DFT results

1. trigonal Hf2Si6C7Ge (P3m1, trigonal): optB88-vdW density of states within about 0.4 eV of the Fermi level 0.101 states/eV per atom
2. orthorhombic CdHgPCl (Pmm2, orthorhombic), +1.2% biaxial strain in the (010) plane: PBEsol+D3 electron effective mass 0.18 electron masses
3. tetragonal BaSnZr2O6 (barium tin zirconium oxide) (P4/mmm, tetragonal): B3LYP calculated smallest direct gap 4.672 eV
4. tetragonal NaMnBi intermetallic (P4/nmm, tetragonal), -0.75% biaxial strain in the (110) plane: vdW-DF-cx magnetic moment 0.0 μB per atom
5. cubic ordered HTa0.5Nb0.5Se3 (Fm-3m, cubic), at 4 GPa: PBEsol density of states within about 0.2 eV of the Fermi level 0.876 states/eV per atom
6. cubic ordered Mg0.5Cd0.5Co2O4 (F-43m, cubic), +0.75% biaxial strain in the (110) plane: PBE energy relative to the unstrained cell 0.945 meV/atom, mean in-plane stress, positive in tension 2.175 GPa
7. hexagonal Ti3Pt3GeSi2 (P-62m, hexagonal): WC (remark: doubtful: it includes the strain energy of another functional's geometry) formation energy -0.9 eV per atom
8. hexagonal ordered W0.25Mo0.75Te2 (P-6m2, hexagonal): rVV10 lattice constant a 3.598 Å, lattice constant c 28.46 Å, density 7.766 g/cm³, mean distance to the nearest neighbour 2.766 Å
9. monoclinic Ga6PAs3Sb2 (Cm, monoclinic), on the lattice of In6PAs3Sb2: r2SCAN+D3(BJ)-ATM density of states within about 0.4 eV of the Fermi level 0.382 states/eV per atom
10. TlHgCl3 (Pm-3m): PBE formation energy -0.7 eV per atom
11. hexagonal ZnTe (zinc telluride) (P6222, hexagonal): MACE-MPA-0+D3(BJ) (machine-learned potential) shear modulus (Hill average) 26.80 GPa, Young's modulus (Hill average) 69.79 GPa, Poisson's ratio (Hill average) 0.302, longitudinal speed of sound in a polycrystal 3.872 km/s, transverse speed of sound in a polycrystal 2.061 km/s, elastic Debye temperature 233.2 K; vs experiment: ZnTe (F-43m): shear modulus = 23.4 GPa, Young's modulus = 61.1 GPa, Poisson's ratio = 0.3, longitudinal speed of sound = 3.8 km/s (298 K), Debye temperature = 220 K
12. hexagonal AuCNS (P63mc, hexagonal): LDA electron effective mass 0.47 electron masses
13. B20 CoSi, -4.5% biaxial strain in the (001) plane: HSEsol calculated band gap 0.0 eV
14. double perovskite Cs2AgInBr6 (Fm-3m, cubic): PBE volume 35 Å³ per atom
15. hexagonal VReIr6 intermetallic (P-6m2, hexagonal): PET-OMat-S (machine-learned potential) bulk modulus 363 GPa
16. tetragonal ordered LiCuSe0.5Te0.5 (P4mm, tetragonal): PBEsol volume 17 Å³ per atom
17. tetragonal Mn2CoPd intermetallic (P4/mmm, tetragonal): LDA volume 12 Å³ per atom
18. monoclinic Nb2TiMoO8 (niobium titanium molybdenum oxide) (Cm, monoclinic): PBEsol (remark: not the ground state) magnetic moment 0.1 μB per atom
19. hcp Al (P63/mmc, hexagonal): PBEsol (remark: doubtful) mean Fermi velocity 14.81 10⁵ m/s
20. orthorhombic Ba2SrZr3O9 (barium strontium zirconium oxide) (Cmmm, orthorhombic): rigid-ion Morse (force field) shear modulus (Hill average) 102.5 GPa, Young's modulus (Hill average) 258.7 GPa, Poisson's ratio (Hill average) 0.261, longitudinal speed of sound in a polycrystal 7.337 km/s, transverse speed of sound in a polycrystal 4.170 km/s, elastic Debye temperature 564.2 K
21. FeO (Fm-3m), +0.8% biaxial strain in the (111) plane: MACE-MPA-0 (machine-learned potential) energy relative to the unstrained cell 1.149 meV/atom, mean in-plane stress, positive in tension 2.096 GPa
22. hexagonal Sc2AlP3 (scandium aluminum phosphide) (P-6m2, hexagonal): r²SCAN volume 18 Å³ per atom
23. MgCdGaAl3O8 (R3m), on the lattice of MgZnGaAl3O8: PBEsol mean distance to the nearest neighbour 1.914 Å, mean distance from the Cd site to its 4 nearest neighbours 2.041 Å
24. cubic Sr2TiSnO6 (strontium titanium tin oxide) (Fm-3m, cubic): HSEsol calculated band gap 4.8 eV
25. monoclinic Ge2SiN4 (P21/m, monoclinic), +1% uniaxial strain along [001]: PBE0@PBE calculated band gap 4.8 eV
26. AlInSb2 (P-4m2), +1.5% uniaxial strain along [001]: HSE06@PBE calculated smallest direct gap 1.270 eV
27. trigonal TiMo3Se4Te4 (P3m1, trigonal), +1% biaxial strain in the (0001) plane: vdW-DF2 density of states within about 0.4 eV of the Fermi level 0.292 states/eV per atom
28. GeSi2O6 (C222): HSEsol calculated smallest direct gap 6.525 eV
29. orthorhombic In2AlP2Sb (Imm2, orthorhombic): PET-OMat-S (machine-learned potential) formation energy -0.2 eV per atom
30. trigonal Hg2AgF3 (mercury silver fluoride) (P-3m1, trigonal): PBE density of states within about 0.2 eV of the Fermi level 0.263 states/eV per atom
31. Cu3Au-type ZnPt3: AM05 calculated band gap 0.0 eV
32. ZrSnSe4 (zirconium tin selenide), 2D sheet: PBEsol lattice constant a 3.720 Å, lattice constant b 6.682 Å, mean distance to the nearest neighbour 2.684 Å, height between the outermost atoms 3.197 Å, shortest distance from Se to its first shell of neighbours 2.675 Å, longest distance from Se to its first shell of neighbours 2.779 Å